Simulation summary

crystal, symmetry, system, functional, remark, result, experiment
GaAlSeS, No. 156, (0001) in-plane biaxial strain of -2%, r²SCAN+rVV10, -, volume 22.6 Å³/atom, -
LiIn3P2Se2, No. 115, -, DFT-PBEsol, doubtful, static dielectric constant 11.5, -
CaBa4Se3S2, No. 8, fixed CaPb4Se3S2 cell, r²SCAN+SOC, -, theoretical smallest direct gap 1.921 eV, -
Al5As3Sb2, No. 160, -, MS0, doubtful: it includes the strain energy of another functional's geometry, formation energy -0.45 eV/atom, -
ZrTiNi2Ge2, No. 160, -, DFT-HSE06, -, lattice constant a 4.045 Å; density 7.098 g/cm³; mean distance to the nearest neighbour 2.425 Å; mean distance from Zr to its 4 nearest neighbours 2.511 Å, -
InPO4, No. 141, -, DFT-PBEsol, -, bulk modulus 148 GPa, "InPO4 (Cmcm): bulk modulus = 97 GPa (powder, synchrotron XRD in a diamond anvil cell)"
BeZnSeTe, Pmm2, +3.6% uniaxial strain along [001], DFT-HSE06, "doubtful: the step to a band edge, which was taken from another method's bands, may not hold here", theoretical band gap 2.29 eV, -
LaNi2P2, I4/mmm, +2% biaxial strain in the (001) plane, HSEsol+SOC, -, theoretical band gap 0.00 eV, "unstrained LaNi2P2 (I4/mmm): band gap = 0 eV (a metal, no gap)"
InGaAl3N5, No. 44, -, DFT-PBEsol, without LO-TO splitting, highest zone-center phonon frequency 775 cm-1, -
TiSiTa2C4, P2/m, -, HSEsol, -, theoretical band gap 0.00 eV, -
Ta3N5, No. 63, (010) in-plane biaxial strain of +0.75%, HISS+SOC, -, theoretical band gap 2.76 eV, -
CrTiAs2, No. 164, -, optPBE-vdW, -, density of states within about 0.4 eV of the Fermi level 0.648 states/eV per atom; largest spin moment on one atom 2.591 μB, -
Ga2AlNP2, No. 156, -, DFT-PBEsol, -, lowest optical phonon at the zone centre (negative if imaginary) 71.64 cm⁻¹, -
ZrPt2Se5Te, No. 8, -, HSE06+D3(BJ), doubtful, mean electron effective mass 1.20 m_e, -
SrAuCuSi2, No. 119, -, DFT-PBEsol, -, lowest optical phonon at the zone centre (negative if imaginary) 73.00 cm⁻¹; resistivity from phonons at 300 K (in the basal plane) 15.11 μΩ cm; resistivity from phonons at 300 K (along c) 9.645 μΩ cm; electron-phonon coupling constant λ 0.333; electrons' mean free path at 300 K 11.12 nm, -
Al3AsSb2, No. 119, +1.5% uniaxial strain parallel to [001], DFT-HSE06, -, theoretical band gap 1.59 eV, -
BaSnSeTe, No. 25, -, LAK, -, mean electron effective mass 0.40 m_e, -
ZrTiZn, P4/mmm, -, DFT-PBEsol, -, bulk modulus 108 GPa, -
Y3ScC2Te2, No. 156, -, DFT-PBEsol, -, density of states within about 0.2 eV of the Fermi level 0.229 states/eV per atom; shear modulus (Hill average) 59.24 GPa; Young's modulus (Hill average) 147.6 GPa; elastic constant C11 159.4 GPa; elastic constant C12 55.13 GPa; elastic constant C13 65.18 GPa, -
AgAlSiO4, No. 82, -, DFT-HSE06, -, theoretical band gap 3.98 eV, -
β-Ga2O3, C2/m, +1.2% biaxial strain in the (100) plane, TM, -, theoretical smallest direct gap 2.415 eV, "unstrained Ga2O3 (β, C2/m): smallest direct gap = 4.9 eV (ARPES)"
KRhSe2, No. 164, -, HSEsol, -, theoretical band gap 1.77 eV, -
Hg4SSe2Te, No. 25, fixed Cd4SSe2Te cell, DFT-r2SCAN, without LO-TO splitting, highest zone-center phonon frequency 228 cm-1, -
Co2RhNi3Mg6, No. 71, -, DFT-PBEsol, -, volume 13.6 Å³/atom, -